First-principles data

According to r2SCAN, Ag₄MgPd₄ in I4/mmm ((110) plane strained biaxially by +1.5%) has a density of states within about 0.2 eV of the Fermi energy of 0.312 states/eV per atom, an elastic strain energy of 2.301 meV/atom and a mean biaxial stress (tension positive) of 1.422 GPa.
At the AM05+SOC level, CrMo₂NPd in P4/mmm shows a computed electronic band gap of 0.00 eV.
At the HSE06 level, TlGaF6 in R-3 (+3% biaxial strain in the (0001) plane) shows an average electron effective mass of 0.52 mₑ.
According to LDA, CdP₂Sn chalcopyrite has a computed electronic band gap of 0.20 eV. When CdP2Sn (I-42d) is measured, the band gap is 1.17 eV (chalcopyrite, 298 K, direct).
According to r2SCAN, AmBi in R-3m has a volume of 34.8 Å^3/atom.
At the HSE06 level, Mg₂N₃P in Cmce shows a computed electronic band gap of 4.58 eV. Experimentally, Mg2N3P (Cmc21) has a band gap of 5.0 eV (powder, diffuse reflectance).
According to PET-OMat-S (machine-learned potential), Al₂Fe₂PtRhTi₂ in P-4m2 has a B0 of 189 GPa.
According to rev-vdW-DF2, VW2Si6 in Immm (at 8 GPa) has a volume of 12.9 Å^3/atom.